Calculated properties

RhCo4Ni intermetallic (Cm), +3% isotropic strain within the (001) plane | PET-OMat-S (machine-learned potential) | volume 11.8 Å³ per atom
YLuO3 (yttrium lutetium oxide) (P3m1), -1% isotropic strain within the (0001) plane | SCAN | hole mass (harmonic mean over directions) 0.957 m_e
α-sodium disulfide (P-62m) | PBE+D3 | calculated smallest direct gap 1.654 eV
ReMo3S7Se (P3m1), +2% isotropic strain within the (0001) plane | DFT (LDA) | magnetic moment 0.03 μB per atom
CrPC (R-3m), at 3 GPa | rev-vdW-DF2 | volume 10.5 Å³ per atom
hexagonal-diamond germanium (P6_3/mmc) | GFN1-xTB (tight binding) (remark: without LO-TO splitting) | highest zone-center phonon 230 cm⁻¹; vs experimental value: highest zone-centre phonon 299 cm⁻¹ (4-layer polytype, powder, Raman)
Hf3SiO8 (Pmmm) | PET-OMAD-S (machine-learned potential) | volume 9.9 Å³ per atom
BaCaZr2O6 (barium calcium zirconium oxide) (P4/mmm), lattice fixed to that of SrCaZr2O6 | DFT-PBEsol | calculated smallest direct gap 3.438 eV
CrFeO3 (chromium iron oxide) (R32), +1.5% isotropic strain within the (11-20) plane | PW91 | magnetic moment 0.00 μB per atom
Bi2S3 (bismuth sulfide), 2D form | DFT-r2SCAN | lowest optical phonon at the zone centre (negative if imaginary) 29.35 cm⁻¹
calcite-type indium borate, -4.5% isotropic strain within the (10-10) plane | DFT-r2SCAN | electron effective mass 0.45 electron masses
GaAlP2 (gallium aluminum phosphide) (P3m1) | PET-OMat-S (machine-learned potential) (remark: without LO-TO splitting) | highest zone-center phonon 425 cm⁻¹
hcp cadmium | DFT-r2SCAN | density of states within about 0.2 eV of the Fermi level 0.205 states/eV per atom | mean Fermi velocity 15.01 10⁵ m/s
cubic SrTiO3 (Pm-3m), +3% biaxial strain in the (001) plane | GW (G0W0 from LDA) | calculated smallest direct gap 3.562 eV; vs experimental value: unstrained SrTiO3 (cubic perovskite, Pm-3m): smallest direct gap 3.77 eV (single crystal, 300 K, spectroscopic ellipsometry)
Ti3Nb2N5 (titanium niobium nitride) (Immm), +2% equibiaxial strain in (001), other strain components zero | DFT-PBE | density of states within about 0.2 eV of the Fermi level 0.489 states/eV per atom
Mg2GdAg9 (P63/mmc) | PBE+U | volume 20.4 Å³ per atom